{"compound": "SnPbZn₂Cs₄", "space_group": "Pmmn, #59", "system": "temperature: 300", "method": "r2SCAN meta-GGA", "lattice thermal conductivity in its best direction at 300 K by the Boltzmann equation in r2SCAN [W/(m K)]": 0.45, "mean lattice thermal conductivity with one isotope of each element at 300 K by the Boltzmann equation in r2SCAN [W/(m K)]": 0.40, "share of the heat-carrying phonons' scattering that is by four-phonon collisions at 300 K by the Boltzmann equation in r2SCAN [%]": 17.0, "free path beyond which half of the heat is carried at 300 K by the Boltzmann equation in r2SCAN [nm]": 6.9, "lattice thermal conductivity along a at 300 K by the Boltzmann equation in r2SCAN [W/(m K)]": 0.41, "lattice thermal conductivity along b at 300 K by the Boltzmann equation in r2SCAN [W/(m K)]": 0.45}
{"compound": "ScYTe₃Se", "space_group": "P1̄, #2", "system": "temperature: 300", "method": "r2SCAN meta-GGA", "lattice thermal conductivity in its best direction at 300 K by the Boltzmann equation in r2SCAN [W/(m K)]": 1.11, "mean lattice thermal conductivity with one isotope of each element at 300 K by the Boltzmann equation in r2SCAN [W/(m K)]": 0.96, "share of the heat-carrying phonons' scattering that is by four-phonon collisions at 300 K by the Boltzmann equation in r2SCAN [%]": 9.8, "free path beyond which half of the heat is carried at 300 K by the Boltzmann equation in r2SCAN [nm]": 16.9, "lattice thermal conductivity along a at 300 K by the Boltzmann equation in r2SCAN [W/(m K)]": 1.02, "lattice thermal conductivity along b at 300 K by the Boltzmann equation in r2SCAN [W/(m K)]": 1.02}
{"compound": "Pb₄CaSe₅", "space_group": "I4/mmm, #139", "system": "temperature: 300", "method": "r²SCAN+rVV10", "lattice thermal conductivity in its best direction at 300 K by the Boltzmann equation in r2SCAN [W/(m K)]": 1.77, "mean lattice thermal conductivity with one isotope of each element at 300 K by the Boltzmann equation in r2SCAN [W/(m K)]": 1.56, "share of the heat-carrying phonons' scattering that is by four-phonon collisions at 300 K by the Boltzmann equation in r2SCAN [%]": 13.5, "free path beyond which half of the heat is carried at 300 K by the Boltzmann equation in r2SCAN [nm]": 5.7, "lattice thermal conductivity along a at 300 K by the Boltzmann equation in r2SCAN [W/(m K)]": 1.77, "lattice thermal conductivity along b at 300 K by the Boltzmann equation in r2SCAN [W/(m K)]": 1.77}
{"compound": "Sc₂O₃", "space_group": "Pbcn, #60", "system": "temperature: 300", "method": "r2SCAN meta-GGA", "lattice thermal conductivity in its best direction at 300 K by the Boltzmann equation in r2SCAN [W/(m K)]": 10.00, "mean lattice thermal conductivity with one isotope of each element at 300 K by the Boltzmann equation in r2SCAN [W/(m K)]": 9.41, "share of the heat-carrying phonons' scattering that is by four-phonon collisions at 300 K by the Boltzmann equation in r2SCAN [%]": 3.2, "free path beyond which half of the heat is carried at 300 K by the Boltzmann equation in r2SCAN [nm]": 37.6, "lattice thermal conductivity along a at 300 K by the Boltzmann equation in r2SCAN [W/(m K)]": 9.24, "lattice thermal conductivity along b at 300 K by the Boltzmann equation in r2SCAN [W/(m K)]": 10.00, "experiment": "Sc2O3 (Ia-3): thermal conductivity = 16.5 W/(m K) (295 K)"}
{"compound": "ZnAg₂O₂", "space_group": "P4₁2₁2, #92", "system": "temperature: 300", "method": "r2SCAN meta-GGA", "lattice thermal conductivity in its best direction at 300 K by the Boltzmann equation in r2SCAN [W/(m K)]": 3.41, "mean lattice thermal conductivity with one isotope of each element at 300 K by the Boltzmann equation in r2SCAN [W/(m K)]": 2.85, "share of the heat-carrying phonons' scattering that is by four-phonon collisions at 300 K by the Boltzmann equation in r2SCAN [%]": 10.0, "free path beyond which half of the heat is carried at 300 K by the Boltzmann equation in r2SCAN [nm]": 21.7, "lattice thermal conductivity along a at 300 K by the Boltzmann equation in r2SCAN [W/(m K)]": 2.52, "lattice thermal conductivity along b at 300 K by the Boltzmann equation in r2SCAN [W/(m K)]": 2.52}
{"compound": "Mg₃ZnO₈", "space_group": "R3̄, #148", "system": "temperature: 300", "method": "r2SCAN meta-GGA", "lattice thermal conductivity in its best direction at 300 K by the Boltzmann equation in r2SCAN [W/(m K)]": 15.35, "mean lattice thermal conductivity with one isotope of each element at 300 K by the Boltzmann equation in r2SCAN [W/(m K)]": 15.57, "share of the heat-carrying phonons' scattering that is by four-phonon collisions at 300 K by the Boltzmann equation in r2SCAN [%]": 5.0, "free path beyond which half of the heat is carried at 300 K by the Boltzmann equation in r2SCAN [nm]": 37.2, "lattice thermal conductivity along a at 300 K by the Boltzmann equation in r2SCAN [W/(m K)]": 14.84, "lattice thermal conductivity along b at 300 K by the Boltzmann equation in r2SCAN [W/(m K)]": 14.84}
{"compound": "2H-WTe₂", "space_group": "P6₃/mmc, #194", "system": "temperature: 300", "method": "r²SCAN+D4", "lattice thermal conductivity in its best direction at 300 K by the Boltzmann equation in r2SCAN [W/(m K)]": 23.92, "mean lattice thermal conductivity with one isotope of each element at 300 K by the Boltzmann equation in r2SCAN [W/(m K)]": 16.88, "share of the heat-carrying phonons' scattering that is by four-phonon collisions at 300 K by the Boltzmann equation in r2SCAN [%]": 3.6, "free path beyond which half of the heat is carried at 300 K by the Boltzmann equation in r2SCAN [nm]": 112.0, "lattice thermal conductivity along a at 300 K by the Boltzmann equation in r2SCAN [W/(m K)]": 23.92, "lattice thermal conductivity along b at 300 K by the Boltzmann equation in r2SCAN [W/(m K)]": 23.92}
{"compound": "Be₂MgS₃", "space_group": "Cmc2₁, #36", "system": "temperature: 300", "method": "r²SCAN+rVV10", "lattice thermal conductivity in its best direction at 300 K by the Boltzmann equation in r2SCAN [W/(m K)]": 26.57, "mean lattice thermal conductivity with one isotope of each element at 300 K by the Boltzmann equation in r2SCAN [W/(m K)]": 25.94, "share of the heat-carrying phonons' scattering that is by four-phonon collisions at 300 K by the Boltzmann equation in r2SCAN [%]": 5.4, "free path beyond which half of the heat is carried at 300 K by the Boltzmann equation in r2SCAN [nm]": 191.1, "lattice thermal conductivity along a at 300 K by the Boltzmann equation in r2SCAN [W/(m K)]": 23.53, "lattice thermal conductivity along b at 300 K by the Boltzmann equation in r2SCAN [W/(m K)]": 26.57}
{"compound": "LiBe2AlS4", "space_group": "Pc", "system": "temperature: 300", "method": "r2SCAN meta-GGA", "lattice thermal conductivity in its best direction at 300 K by the Boltzmann equation in r2SCAN [W/(m K)]": 30.18, "mean lattice thermal conductivity with one isotope of each element at 300 K by the Boltzmann equation in r2SCAN [W/(m K)]": 27.90, "share of the heat-carrying phonons' scattering that is by four-phonon collisions at 300 K by the Boltzmann equation in r2SCAN [%]": 5.6, "free path beyond which half of the heat is carried at 300 K by the Boltzmann equation in r2SCAN [nm]": 171.9, "lattice thermal conductivity along a at 300 K by the Boltzmann equation in r2SCAN [W/(m K)]": 30.07, "lattice thermal conductivity along b at 300 K by the Boltzmann equation in r2SCAN [W/(m K)]": 24.60}
{"compound": "FeMg₂H₆", "space_group": "Fm3̄m, #225", "system": "temperature: 300", "method": "r2SCAN meta-GGA", "lattice thermal conductivity in its best direction at 300 K by the Boltzmann equation in r2SCAN [W/(m K)]": 7.50, "mean lattice thermal conductivity with one isotope of each element at 300 K by the Boltzmann equation in r2SCAN [W/(m K)]": 7.61, "share of the heat-carrying phonons' scattering that is by four-phonon collisions at 300 K by the Boltzmann equation in r2SCAN [%]": 17.0, "free path beyond which half of the heat is carried at 300 K by the Boltzmann equation in r2SCAN [nm]": 12.1, "lattice thermal conductivity along a at 300 K by the Boltzmann equation in r2SCAN [W/(m K)]": 7.50, "lattice thermal conductivity along b at 300 K by the Boltzmann equation in r2SCAN [W/(m K)]": 7.50}
{"compound": "KBaBi", "space_group": "F-43m", "system": "temperature: 300", "method": "r2SCAN meta-GGA", "lattice thermal conductivity in its best direction at 300 K by the Boltzmann equation in r2SCAN [W/(m K)]": 2.69, "mean lattice thermal conductivity with one isotope of each element at 300 K by the Boltzmann equation in r2SCAN [W/(m K)]": 2.70, "share of the heat-carrying phonons' scattering that is by four-phonon collisions at 300 K by the Boltzmann equation in r2SCAN [%]": 9.3, "free path beyond which half of the heat is carried at 300 K by the Boltzmann equation in r2SCAN [nm]": 50.9, "lattice thermal conductivity along a at 300 K by the Boltzmann equation in r2SCAN [W/(m K)]": 2.69, "lattice thermal conductivity along b at 300 K by the Boltzmann equation in r2SCAN [W/(m K)]": 2.69}
{"compound": "SnRu₄TaYGe", "space_group": "P4/mmm, #123", "system": "temperature: 300", "method": "r2SCAN meta-GGA", "remark": "without scattering by electrons", "lattice thermal conductivity in its best direction at 300 K by the Boltzmann equation in r2SCAN [W/(m K)]": 11.10, "mean lattice thermal conductivity with one isotope of each element at 300 K by the Boltzmann equation in r2SCAN [W/(m K)]": 11.51, "lattice thermal conductivity along a at 300 K by the Boltzmann equation in r2SCAN [W/(m K)]": 11.10, "lattice thermal conductivity along b at 300 K by the Boltzmann equation in r2SCAN [W/(m K)]": 11.10, "lattice thermal conductivity along c at 300 K by the Boltzmann equation in r2SCAN [W/(m K)]": 8.49}
{"compound": "Cs4PbGe3", "space_group": "P-43n", "system": "temperature: 300", "method": "r2SCAN meta-GGA", "lattice thermal conductivity in its best direction at 300 K by the Boltzmann equation in r2SCAN [W/(m K)]": 0.21, "mean lattice thermal conductivity with one isotope of each element at 300 K by the Boltzmann equation in r2SCAN [W/(m K)]": 0.21, "share of the heat-carrying phonons' scattering that is by four-phonon collisions at 300 K by the Boltzmann equation in r2SCAN [%]": 8.2, "free path beyond which half of the heat is carried at 300 K by the Boltzmann equation in r2SCAN [nm]": 19.3, "lattice thermal conductivity along a at 300 K by the Boltzmann equation in r2SCAN [W/(m K)]": 0.21, "lattice thermal conductivity along b at 300 K by the Boltzmann equation in r2SCAN [W/(m K)]": 0.21}
{"compound": "CuAg₂SbS₄", "space_group": "I4̄2m, #121", "system": "temperature: 300", "method": "r2SCAN meta-GGA", "remark": "without scattering by electrons", "lattice thermal conductivity in its best direction at 300 K by the Boltzmann equation in r2SCAN [W/(m K)]": 1.08, "mean lattice thermal conductivity with one isotope of each element at 300 K by the Boltzmann equation in r2SCAN [W/(m K)]": 0.96, "lattice thermal conductivity along a at 300 K by the Boltzmann equation in r2SCAN [W/(m K)]": 1.08, "lattice thermal conductivity along b at 300 K by the Boltzmann equation in r2SCAN [W/(m K)]": 1.08, "lattice thermal conductivity along c at 300 K by the Boltzmann equation in r2SCAN [W/(m K)]": 0.71}
{"compound": "Al₂MgGeN₄", "space_group": "Pmn2₁, #31", "system": "temperature: 300", "method": "r²SCAN+rVV10", "lattice thermal conductivity in its best direction at 300 K by the Boltzmann equation in r2SCAN [W/(m K)]": 92.95, "mean lattice thermal conductivity with one isotope of each element at 300 K by the Boltzmann equation in r2SCAN [W/(m K)]": 99.01, "share of the heat-carrying phonons' scattering that is by four-phonon collisions at 300 K by the Boltzmann equation in r2SCAN [%]": 1.7, "free path beyond which half of the heat is carried at 300 K by the Boltzmann equation in r2SCAN [nm]": 358.9, "lattice thermal conductivity along a at 300 K by the Boltzmann equation in r2SCAN [W/(m K)]": 92.58, "lattice thermal conductivity along b at 300 K by the Boltzmann equation in r2SCAN [W/(m K)]": 84.79}
{"compound": "Al₄B₆O₁₅", "space_group": "R3, #146", "system": "temperature: 300", "method": "r2SCAN meta-GGA", "lattice thermal conductivity in its best direction at 300 K by the Boltzmann equation in r2SCAN [W/(m K)]": 23.32, "mean lattice thermal conductivity with one isotope of each element at 300 K by the Boltzmann equation in r2SCAN [W/(m K)]": 14.79, "share of the heat-carrying phonons' scattering that is by four-phonon collisions at 300 K by the Boltzmann equation in r2SCAN [%]": 6.2, "free path beyond which half of the heat is carried at 300 K by the Boltzmann equation in r2SCAN [nm]": 79.4, "lattice thermal conductivity along a at 300 K by the Boltzmann equation in r2SCAN [W/(m K)]": 10.44, "lattice thermal conductivity along b at 300 K by the Boltzmann equation in r2SCAN [W/(m K)]": 10.44}
{"compound": "TaSn₂Pb₄AsO₁₃", "space_group": "Pmn2₁, #31", "method": "r2SCAN meta-GGA", "lattice thermal conductivity in its best direction at 300 K by the Boltzmann equation in r2SCAN [W/(m K)]": 1.21}
{"compound": "SnHfO₄", "space_group": "P2/c, #13", "system": "temperature: 300", "method": "r2SCAN meta-GGA", "lattice thermal conductivity in its best direction at 300 K by the Boltzmann equation in r2SCAN [W/(m K)]": 18.48, "mean lattice thermal conductivity with one isotope of each element at 300 K by the Boltzmann equation in r2SCAN [W/(m K)]": 15.98, "share of the heat-carrying phonons' scattering that is by four-phonon collisions at 300 K by the Boltzmann equation in r2SCAN [%]": 2.7, "free path beyond which half of the heat is carried at 300 K by the Boltzmann equation in r2SCAN [nm]": 74.2, "lattice thermal conductivity along a at 300 K by the Boltzmann equation in r2SCAN [W/(m K)]": 16.81, "lattice thermal conductivity along b at 300 K by the Boltzmann equation in r2SCAN [W/(m K)]": 12.33}
{"compound": "WAlZnCuN₄", "space_group": "I4̄, #82", "system": "temperature: 300", "method": "r2SCAN meta-GGA", "lattice thermal conductivity in its best direction at 300 K by the Boltzmann equation in r2SCAN [W/(m K)]": 12.40, "mean lattice thermal conductivity with one isotope of each element at 300 K by the Boltzmann equation in r2SCAN [W/(m K)]": 11.36, "share of the heat-carrying phonons' scattering that is by four-phonon collisions at 300 K by the Boltzmann equation in r2SCAN [%]": 15.2, "free path beyond which half of the heat is carried at 300 K by the Boltzmann equation in r2SCAN [nm]": 151.3, "lattice thermal conductivity along a at 300 K by the Boltzmann equation in r2SCAN [W/(m K)]": 10.69, "lattice thermal conductivity along b at 300 K by the Boltzmann equation in r2SCAN [W/(m K)]": 10.69}
{"compound": "Hf₆RbCsO₁₃", "space_group": "Cm, #8", "system": "temperature: 300", "method": "r2SCAN meta-GGA", "lattice thermal conductivity in its best direction at 300 K by the Boltzmann equation in r2SCAN [W/(m K)]": 6.06, "mean lattice thermal conductivity with one isotope of each element at 300 K by the Boltzmann equation in r2SCAN [W/(m K)]": 4.11, "share of the heat-carrying phonons' scattering that is by four-phonon collisions at 300 K by the Boltzmann equation in r2SCAN [%]": 6.1, "free path beyond which half of the heat is carried at 300 K by the Boltzmann equation in r2SCAN [nm]": 30.3, "lattice thermal conductivity along a at 300 K by the Boltzmann equation in r2SCAN [W/(m K)]": 2.37, "lattice thermal conductivity along b at 300 K by the Boltzmann equation in r2SCAN [W/(m K)]": 6.06}
{"compound": "Ag2ZnGeSe4", "space_group": "I-4", "system": "temperature: 300", "method": "r2SCAN meta-GGA", "lattice thermal conductivity in its best direction at 300 K by the Boltzmann equation in r2SCAN [W/(m K)]": 0.59, "mean lattice thermal conductivity with one isotope of each element at 300 K by the Boltzmann equation in r2SCAN [W/(m K)]": 0.56, "share of the heat-carrying phonons' scattering that is by four-phonon collisions at 300 K by the Boltzmann equation in r2SCAN [%]": 33.3, "free path beyond which half of the heat is carried at 300 K by the Boltzmann equation in r2SCAN [nm]": 4.3, "lattice thermal conductivity along a at 300 K by the Boltzmann equation in r2SCAN [W/(m K)]": 0.59, "lattice thermal conductivity along b at 300 K by the Boltzmann equation in r2SCAN [W/(m K)]": 0.59}
{"compound": "ScSbO₄", "space_group": "Cmmm, #65", "system": "temperature: 300", "method": "r2SCAN meta-GGA", "lattice thermal conductivity in its best direction at 300 K by the Boltzmann equation in r2SCAN [W/(m K)]": 51.16, "mean lattice thermal conductivity with one isotope of each element at 300 K by the Boltzmann equation in r2SCAN [W/(m K)]": 33.69, "share of the heat-carrying phonons' scattering that is by four-phonon collisions at 300 K by the Boltzmann equation in r2SCAN [%]": 3.0, "free path beyond which half of the heat is carried at 300 K by the Boltzmann equation in r2SCAN [nm]": 58.9, "lattice thermal conductivity along a at 300 K by the Boltzmann equation in r2SCAN [W/(m K)]": 29.66, "lattice thermal conductivity along b at 300 K by the Boltzmann equation in r2SCAN [W/(m K)]": 19.68}
{"compound": "NaDyF4", "space_group": "P1", "method": "r2SCAN meta-GGA", "lattice thermal conductivity in its best direction at 300 K by the Boltzmann equation in r2SCAN [W/(m K)]": 2.46}
{"compound": "LiAl3P2S2", "space_group": "P-4m2", "system": "temperature: 300", "method": "r2SCAN meta-GGA", "lattice thermal conductivity in its best direction at 300 K by the Boltzmann equation in r2SCAN [W/(m K)]": 51.74, "mean lattice thermal conductivity with one isotope of each element at 300 K by the Boltzmann equation in r2SCAN [W/(m K)]": 40.83, "share of the heat-carrying phonons' scattering that is by four-phonon collisions at 300 K by the Boltzmann equation in r2SCAN [%]": 9.7, "free path beyond which half of the heat is carried at 300 K by the Boltzmann equation in r2SCAN [nm]": 121.6, "lattice thermal conductivity along a at 300 K by the Boltzmann equation in r2SCAN [W/(m K)]": 51.74, "lattice thermal conductivity along b at 300 K by the Boltzmann equation in r2SCAN [W/(m K)]": 51.74}
{"compound": "stannite SnZnAg₂S₄", "method": "r2SCAN meta-GGA", "lattice thermal conductivity in its best direction at 300 K by the Boltzmann equation in r2SCAN [W/(m K)]": 1.58}
{"compound": "Li2Ge2O5", "space_group": "Imm2", "system": "temperature: 300", "method": "r2SCAN meta-GGA", "lattice thermal conductivity in its best direction at 300 K by the Boltzmann equation in r2SCAN [W/(m K)]": 59.73, "mean lattice thermal conductivity with one isotope of each element at 300 K by the Boltzmann equation in r2SCAN [W/(m K)]": 28.18, "share of the heat-carrying phonons' scattering that is by four-phonon collisions at 300 K by the Boltzmann equation in r2SCAN [%]": 5.6, "free path beyond which half of the heat is carried at 300 K by the Boltzmann equation in r2SCAN [nm]": 64.6, "lattice thermal conductivity along a at 300 K by the Boltzmann equation in r2SCAN [W/(m K)]": 59.73, "lattice thermal conductivity along b at 300 K by the Boltzmann equation in r2SCAN [W/(m K)]": 12.55}
{"compound": "hexagonal Dy₂O₃", "system": "temperature: 300", "method": "r2SCAN meta-GGA", "lattice thermal conductivity in its best direction at 300 K by the Boltzmann equation in r2SCAN [W/(m K)]": 5.96, "mean lattice thermal conductivity with one isotope of each element at 300 K by the Boltzmann equation in r2SCAN [W/(m K)]": 5.86, "share of the heat-carrying phonons' scattering that is by four-phonon collisions at 300 K by the Boltzmann equation in r2SCAN [%]": 13.0, "free path beyond which half of the heat is carried at 300 K by the Boltzmann equation in r2SCAN [nm]": 15.5, "lattice thermal conductivity along a at 300 K by the Boltzmann equation in r2SCAN [W/(m K)]": 5.96, "lattice thermal conductivity along b at 300 K by the Boltzmann equation in r2SCAN [W/(m K)]": 5.96}
{"compound": "CsMg₃GeBi", "space_group": "P4/nmm, #129", "system": "temperature: 300", "method": "r2SCAN meta-GGA", "lattice thermal conductivity in its best direction at 300 K by the Boltzmann equation in r2SCAN [W/(m K)]": 3.27, "mean lattice thermal conductivity with one isotope of each element at 300 K by the Boltzmann equation in r2SCAN [W/(m K)]": 2.47, "share of the heat-carrying phonons' scattering that is by four-phonon collisions at 300 K by the Boltzmann equation in r2SCAN [%]": 10.1, "free path beyond which half of the heat is carried at 300 K by the Boltzmann equation in r2SCAN [nm]": 14.9, "lattice thermal conductivity along a at 300 K by the Boltzmann equation in r2SCAN [W/(m K)]": 3.27, "lattice thermal conductivity along b at 300 K by the Boltzmann equation in r2SCAN [W/(m K)]": 3.27}
{"compound": "ZnBeSeS", "space_group": "R3m", "system": "temperature: 300", "method": "r²SCAN+rVV10", "lattice thermal conductivity in its best direction at 300 K by the Boltzmann equation in r2SCAN [W/(m K)]": 32.34, "mean lattice thermal conductivity with one isotope of each element at 300 K by the Boltzmann equation in r2SCAN [W/(m K)]": 33.78, "share of the heat-carrying phonons' scattering that is by four-phonon collisions at 300 K by the Boltzmann equation in r2SCAN [%]": 8.9, "free path beyond which half of the heat is carried at 300 K by the Boltzmann equation in r2SCAN [nm]": 216.1, "lattice thermal conductivity along a at 300 K by the Boltzmann equation in r2SCAN [W/(m K)]": 32.34, "lattice thermal conductivity along b at 300 K by the Boltzmann equation in r2SCAN [W/(m K)]": 32.34}
{"compound": "SnKSb", "space_group": "P6₃mc, #186", "system": "temperature: 300", "method": "r2SCAN meta-GGA", "lattice thermal conductivity in its best direction at 300 K by the Boltzmann equation in r2SCAN [W/(m K)]": 2.68, "mean lattice thermal conductivity with one isotope of each element at 300 K by the Boltzmann equation in r2SCAN [W/(m K)]": 2.26, "share of the heat-carrying phonons' scattering that is by four-phonon collisions at 300 K by the Boltzmann equation in r2SCAN [%]": 17.0, "free path beyond which half of the heat is carried at 300 K by the Boltzmann equation in r2SCAN [nm]": 33.6, "lattice thermal conductivity along a at 300 K by the Boltzmann equation in r2SCAN [W/(m K)]": 2.68, "lattice thermal conductivity along b at 300 K by the Boltzmann equation in r2SCAN [W/(m K)]": 2.68}
{"compound": "Cs3CuSi4", "space_group": "Pmmn", "system": "temperature: 300", "method": "r2SCAN meta-GGA", "lattice thermal conductivity in its best direction at 300 K by the Boltzmann equation in r2SCAN [W/(m K)]": 1.45, "mean lattice thermal conductivity with one isotope of each element at 300 K by the Boltzmann equation in r2SCAN [W/(m K)]": 0.79, "share of the heat-carrying phonons' scattering that is by four-phonon collisions at 300 K by the Boltzmann equation in r2SCAN [%]": 14.2, "free path beyond which half of the heat is carried at 300 K by the Boltzmann equation in r2SCAN [nm]": 5.1, "lattice thermal conductivity along a at 300 K by the Boltzmann equation in r2SCAN [W/(m K)]": 0.50, "lattice thermal conductivity along b at 300 K by the Boltzmann equation in r2SCAN [W/(m K)]": 0.38}
{"compound": "Sc₆O₄Se₅", "space_group": "C2/m, #12", "system": "temperature: 300", "method": "r²SCAN+rVV10", "lattice thermal conductivity in its best direction at 300 K by the Boltzmann equation in r2SCAN [W/(m K)]": 6.44, "mean lattice thermal conductivity with one isotope of each element at 300 K by the Boltzmann equation in r2SCAN [W/(m K)]": 4.18, "share of the heat-carrying phonons' scattering that is by four-phonon collisions at 300 K by the Boltzmann equation in r2SCAN [%]": 5.3, "free path beyond which half of the heat is carried at 300 K by the Boltzmann equation in r2SCAN [nm]": 19.0, "lattice thermal conductivity along a at 300 K by the Boltzmann equation in r2SCAN [W/(m K)]": 2.70, "lattice thermal conductivity along b at 300 K by the Boltzmann equation in r2SCAN [W/(m K)]": 6.44}